How well do first-principles methods describe NiAs-type TiTe?

Lattice constant a
- calculated, DFT (r2SCAN): 3.706 Å
- calculated, DFT (PBEsol): 3.61 Å
- calculated, DFT (PBE): 3.672 Å
- measured: 3.83 Å (NiAs type (B8))

Lattice constant c
- calculated, DFT (PBEsol): 7.226 Å
- calculated, DFT (r2SCAN): 7.177 Å
- calculated, DFT (PBE): 7.275 Å
- measured: 6.402 Å (NiAs type, simple NiAs-type cell, X-ray diffraction)

Volume
- calculated, OFR2: 20.81 Å³/atom
- calculated, optB88-vdW: 21.54 Å³/atom
- calculated, DFT (r2SCAN): 21.34 Å³/atom
- calculated, hybrid DFT (HSE06): 20.62 Å³/atom
- calculated, r2SCAN+rVV10: 21.05 Å³/atom
- calculated, DFT (PBE): 21.35 Å³/atom
- calculated, r2SCAN+SOC: 21.32 Å³/atom
- calculated, PET-MAD-S 1.6 (machine-learned potential): 21.36 Å³/atom
- calculated, BEEF-vdW: 21.5 Å³/atom
- calculated, r2SCAN+D3(BJ)-ATM: 20.98 Å³/atom
- calculated, SevenNet-0 (machine-learned potential): 21.53 Å³/atom
- calculated, DFT (LDA): 20.23 Å³/atom
- calculated, optB86b-vdW: 20.99 Å³/atom
- calculated, DFT (PBEsol): 20.38 Å³/atom
- measured: 20.34 Å³/atom (diffraction)